[PBEsol ΔSCF, scaled to measurement] lanthanum sulfide chloride (space group P4/nmm): estimated position of the lowest-energy 4f–5d absorption of trivalent cerium = 3.33 eV
[DFT-r2SCAN] AlMnLa3S7(20-21) surface (space group P63) (remark: may be polar): γ_surf = 0.75 J m⁻²
[r2SCAN+rVV10] ThLa2(10-10) surface (space group P6/mmm): work function Φ = 2.98 eV
[r2SCAN+rVV10] ordered MgSn0.5Si0.5P2 (space group Pc): magnetic moment = 0.00 μB per atom
[DFT-r2SCAN] Nb4Sr3O12 (space group Cmmm): crystallographic density Dx = 5.37 g/cc, formation energy ΔEcp relative to the most competing phases = -2 meV/atom, cohesive energy (E_coh) = 6.56 eV per atom, density of states at the Fermi level = 0.21 per eV per atom
[r2SCAN+D4] SbAsOSeS (space group P21/c): volume per atom = 23.5 Å³ per atom
[DFT-HSE06] HfPd3K2Se6 (space group R-3m): calculated minimum direct band gap = 1.20 eV, calculated E_gap with SO coupling = 1.14 eV
[r2SCAN+rVV10] SiB31P32 (space group R3m), interstitial H: H–host binding energy for a single guest atom = -0.87 eV, volume occupied by a single inserted H atom = 3.9 Å³, total magnetic moment of the cell with one extra H atom relative to the pristine cell = 0.00 μ_B
[DFT-r2SCAN] Y4Pa3As7 (space group I4/mmm): crystallographic density Dx = 7.63 g/cc, formation energy ΔEcp relative to the most competing phases = 8 meV/atom, cohesive energy (E_coh) = 5.53 eV per atom, density of states at the Fermi level = 0.51 per eV per atom
[DFT-HSE06] BiGeSbO6 (space group P312): calculated minimum direct band gap = 4.24 eV, calculated E_gap with SO coupling = 3.21 eV, crystallographic density Dx = 7.26 g/cc, formation energy ΔEcp relative to the most competing phases = -8 meV/atom
[DFT-r2SCAN] half-Heusler PbNiHf: rigidity modulus = 74 GPa, tensile modulus = 186 GPa
[r2SCAN+rVV10] SnInScS3 (space group P21/m): crystallographic density Dx = 4.28 g/cc, formation energy ΔEcp relative to the most competing phases = 69 meV/atom, cohesive energy (E_coh) = 4.44 eV per atom
[DFT-r2SCAN] Ru2LaB2 (space group Fddd): enthalpy of formation = -0.59 eV per atom
[DFT-r2SCAN] Ta4In2O11 (space group R-3c): volume per atom = 12.6 Å³ per atom
[DFT-r2SCAN] Os3WSc2 (space group P-3m1): enthalpy of formation = -0.39 eV per atom
[DFT-r2SCAN] V2Sb (space group I4/mmm) (remark: the magnetic order is undecided): magnetic moment = 0.00 μB per atom